First-principles data

Sc5HfN5 (No. 12) | r2SCAN | atomic volume 12.5 Å^3/atom
HgInGa4Se8 (No. 111), -0.5% biaxial strain in the (001) plane | PBEsol | atomic volume 25.7 Å^3/atom
Fe2Co3Ge (No. 164) | SevenNet-l3i5 (machine-learned potential) | atomic volume 11.6 Å^3/atom
MgCdHg2Se4 (No. 156) | LDA | atomic volume 27.3 Å^3/atom
Zr5NiZn4 (No. 123), +1.6% biaxial strain in the (001) plane | r2SCAN | atomic volume 18.1 Å^3/atom
Bi3Se3O2 (No. 139), at 2 GPa | rev-vdW-DF2 | atomic volume 22.3 Å^3/atom
FePt6Pd (No. 123) | LDA | atomic volume 14.2 Å^3/atom
CsInTe2 (No. 40) | r2SCAN | atomic volume 50.6 Å^3/atom [observed: CsInTe2 (C2/c): volume = 42.56 Å³/atom (293 K, diffraction)]
TiNbAu8 (P4/m) | PBEsol | atomic volume 16.7 Å^3/atom
Pt5Ni3 (I-4m2) | MACE-MPA-0 (machine-learned potential) | atomic volume 14.1 Å^3/atom
C7H9N (Fdd2), at 2 GPa | vdW-DF3-opt2 | atomic volume 7.8 Å^3/atom [observed: C7H9N (Fdd2) at ambient pressure: volume = 9.48 Å³/atom (120 K, diffraction)]
Li2HgSiSTe3 (Cm) | PBE0-1/3 | atomic volume 27.4 Å^3/atom